formula, space group, system, measured, method, remark, result
Cd5ZnS4Te2, "Cm, monoclinic", -, -, rev-vdW-DF2, doubtful: the gap is so narrow that the bands may be inverted, hole effective mass m_h* harmonically averaged over directions 0.167 m₀
HfSc3Ta4Ga4, "I4mm, tetragonal", -3% axial strain in the [100] direction, -, r2SCAN meta-GGA, -, volume per atom 18.8 Å3/atom
γ-CuI, -, P = 0.5 GPa, "CuI (zinc blende (gamma), F-43m) at ambient pressure: highest zone-centre phonon = 133.3 cm⁻¹ (single crystal, 10 K, first-order Raman scattering)", PET-OMAD-S (machine-learned potential), without LO-TO splitting, highest phonon wavenumber at q = 0 (without LO–TO splitting) 148 cm^-1
YTaC2, "R-3m, rhombohedral", -, -, r2SCAN meta-GGA, -, volume per atom 13.2 Å3/atom
LaRuIn5, P4/mmm, -, -, PET-MAD-S 1.6 (machine-learned potential), -, heat of formation -0.46 eV/atom
Y2InO, "R-3m, rhombohedral", -, -, GGA-PBEsol, -, Debye temperature derived from elastic moduli 358.8 K
ordered Cd0.6Hg0.4S0.2Te0.8, "Imm2, orthorhombic", -, -, r2SCAN meta-GGA, -, theoretical electronic band gap 0.28 eV
VMo3, "P4/mmm, tetragonal", -, -, r2SCAN meta-GGA, -, bulk resistivity at room temperature 4.7 μΩ cm
η-AuSn4, Ccce, +0.8% biaxial strain in the (010) plane, -, GGA-PBEsol, -, wavenumber of the lowest-lying optical phonon at the Brillouin zone centre (negative if imaginary) 29.69 cm^-1
HfSnPtSe6, "R3, rhombohedral", P = 1.5 GPa, -, HSE06+D3(BJ), without LO-TO splitting, highest phonon wavenumber at q = 0 (without LO–TO splitting) 244 cm^-1
CN, Pnnm, +1.6% biaxial strain in the (010) plane, -, r2SCAN meta-GGA, -, volume per atom 6.3 Å3/atom
CaB2SiO6, R-3, -, -, GGA-PBEsol, -, Hill-averaged shear modulus G_H 79.34 GPa; Young's modulus E in the Hill approximation 201.9 GPa; elastic tensor component C11 374.7 GPa; elastic tensor component C12 93.64 GPa; elastic tensor component C13 80.76 GPa
GeGaSbSe, "P3m1, trigonal", -, -, SevenNet-0+D3(BJ) (machine-learned potential), -, heat of formation -0.25 eV/atom
LiI, "P-3m1, trigonal", +0.5% axial strain in the [1-100] direction, -, vdW-DF2, -, wavenumber of the lowest-lying optical phonon at the Brillouin zone centre (negative if imaginary) 45.73 cm^-1
NiO2, R-3m, -, -, optPBE-vdW, -, volume per atom 10.4 Å3/atom
MgHfN2, "Pnma, orthorhombic", -, -, HSE12, -, theoretical electronic band gap 3.00 eV